When Ba₂ZnF₆ in P3̄m1 (-1.5% [0001] uniaxial strain) is calculated with DFT (r2SCAN), the low-frequency dielectric constant is 13.1.
When PbB₂GeO₆ in R3̄ is calculated with DFT (r2SCAN), the low-frequency dielectric constant is 15.8.
We ran BLYP on LiZrRhPb in F4̄3m and found that its low-frequency dielectric constant is 37.1.
When CsHS in P2₁/m is calculated with DFT (r2SCAN) (remark: doubtful: two programs disagree under PBEsol), the low-frequency dielectric constant is 6.6.
We ran DFT (PBEsol) on Cs₂VOF₅ in I4mm and found that its low-frequency dielectric constant is 7.1.
When SrMgS₄ in I222 is calculated with r2SCAN+D3(BJ)-ATM, the low-frequency dielectric constant is 10.3.
We ran DFT (PBEsol) on HgMg₃Te₄ in P4̄3m (remark: doubtful) and found that its low-frequency dielectric constant is 10.7.
We ran r2SCAN+D3(BJ) on SrPdH4 in Immm and found that its low-frequency dielectric constant is 11.0.
When Li₃NbTe₄ in P4̄3m is calculated with DFT (PBEsol), the low-frequency dielectric constant is 5.4.
When Sc3InAl2N6 in Pmmm is calculated with DFT (PBEsol) (remark: doubtful), the low-frequency dielectric constant is 125.8.
When Cs₂TiBr₄Cl₂ in I4/mmm is calculated with DFT (PBEsol), the low-frequency dielectric constant is 7.8.
When Sc2O3 in C2/m (on the lattice of Ga2O3) is calculated with DFT (r2SCAN) (remark: doubtful: a control may not isolate what it is meant to, or may not be quite as described), the low-frequency dielectric constant is 13.8. In experiments on unstrained Sc2O3 (bixbyite, Ia-3), the static permittivity is 14.
We ran DFT (r2SCAN) on CaAgRhH6 in F-43m and found that its low-frequency dielectric constant is 10.7.
We ran DFT (PBEsol) on TiGeSi₂O₈ in Immm and found that its low-frequency dielectric constant is 21.4.
We ran DFT (r2SCAN) on CaSO₂ in Aea2 and found that its low-frequency dielectric constant is 10.4.
When Cu2GaBS4 in I-42m is calculated with DFT (PBEsol) (remark: doubtful), the low-frequency dielectric constant is 11.1.
When Mg₂ZnCdTe₄ in Pm is calculated with DFT (PBEsol), the low-frequency dielectric constant is 9.5.
We ran DFT (PBEsol) on BeCdSe₂ in C2 and found that its low-frequency dielectric constant is 10.1.
We ran DFT (LDA) on BeAgVO₄ in I4̄ and found that its low-frequency dielectric constant is 8.5.
When Li₅AuO₂Te in P4/mmm is calculated with DFT (PBEsol) (remark: doubtful), the low-frequency dielectric constant is 11.7.
When LiAg3TiSe4 in P-43m is calculated with DFT (PBEsol), the low-frequency dielectric constant is 11.4.
When BeTe in P4₂/mnm (+2% [110] uniaxial strain) is calculated with DFT (PBEsol), the low-frequency dielectric constant is 8.3.
We ran DFT (r2SCAN) on MgAl2O4 in Cmcm (-0.5% uniaxial strain along [001]) and found that its low-frequency dielectric constant is 14.1. Experimentally, unstrained MgAl2O4 (cubic spinel, Fd-3m) has a static permittivity of 8.14 (ceramic, Hakki-Coleman dielectric resonator).
When CsGeF3 in P21/m is calculated with DFT (PBEsol), the low-frequency dielectric constant is 5.9.